First-principles data

We ran DFT (LDA) on ZnCdHg2Te4 in P-42m (remark: doubtful: it includes the strain energy of another functional's geometry) and found that its ΔH_f is -0.23 eV/atom.

We ran vdW-DF on TiTaCo₂Al₄ in P4mm, tetragonal and found that its density of states within about 0.4 eV of the Fermi energy is 0.700 states/eV per atom.

When Cr substituting for Mo (site 2 of 2) in Cu3Mo2O9 in P-1 (1 in 4) is calculated with DFT-HSE06, the unit-cell parameter a is 7.271 Å, the b-axis length is 8.059 Å, the length of lattice vector c is 8.236 Å, the mean dopant–neighbour distance over the 4 closest atoms is 1.630 Å and the ΔV/V (per-atom volumes) is -1.638 %.

When Pb₆S₂Se₃Te in C2/m, monoclinic is calculated with DFT-PBEsol, the compression modulus is 53 GPa.

Experimentally, ZrO2 (P21/c) has a volume of 11.72 Å³/atom (diffraction). When ZrO2 in P4/nbm is calculated with MACE-MPA-0 (machine-learned potential), the atomic volume is 11.6 A^3/atom.

We ran r2SCAN+SOC on the (010) face of SrSn₂Te₃ in Immm, orthorhombic (9.6 Å film) and found that its electron affinity χ is 3.41 eV.

We ran DFT-PBEsol on the (010) surface of Ba2CaAg2S4 in C2/m (4.0 Å film) and found that its IP is 3.81 eV.

We ran DFT-PBEsol on B2 CoGa in Pm3̄m, cubic and found that its density of states within about 0.4 eV of the Fermi energy is 0.629 states/eV per atom.

We ran DFT-PBEsol on SrEuAu₂Zn₄Ge₂ in Amm2, orthorhombic and found that its atomic volume is 19.6 A^3/atom.

When vacancy-ordered double perovskite Rb₂HfCl₆ in Fm3̄m, cubic is calculated with DD-PBE0, the computed widest DOS gap near the Fermi level E_F is 7.138 eV and the computed electronic gap between occupied and empty levels is 7.138 eV.

Experimentally, Fe2AlB2 (Cmmm) has an ordered moment of 1.3 μB (for Fe, 8 K, neutron powder diffraction). When Fe₂AlB₂ MAB phase is calculated with DFT (LDA), the density of states within about 0.4 eV of the Fermi energy is 0.481 states/eV per atom, the near-E_F spin polarization is -11.76 % and the highest spin magnetic moment among all atomic sites is 1.290 μ_B.

We ran DFT-r2SCAN on a neutral Ag vacancy defect in RbAgI₂ in I4̄m2, tetragonal (36-atom cell, from the pure elements) and found that its E_form is 1.23 eV.

We ran DFT-PBEsol on Zr₄TiMn₇V₄ in I4mm, tetragonal and found that its density ρ is 7.521 g/cm^3, its mean NN distance is 2.548 Å, its unit-cell parameter a is 5.994 Å, its length of lattice vector c is 12.30 Å, its Ti–neighbour distance averaged over the 13 closest atoms is 2.776 Å and its Mn–neighbour distance averaged over the 13 closest atoms is 2.741 Å.

We ran DFT (LDA) on a two-dimensional crystal of MoSeTe in P6₃mc, hexagonal (2 layers) (remark: doubtful) and found that its effective mass of electrons is 0.62 m0.

We ran DFT-PBEsol on MgNa₂SiSe₄ in Fmm2, orthorhombic and found that its unit-cell parameter a is 8.042 Å, its b-axis length is 8.045 Å, its length of lattice vector c is 13.48 Å, its density ρ is 3.154 g/cm^3, its mean NN distance is 2.463 Å and its Mg–neighbour distance averaged over the 4 closest atoms is 2.611 Å.

When the (010) surface of Cd4HgS4Se in Cm (8.3 Å film) is calculated with SOGGA, the computed direct gap E_g,dir is 1.371 eV.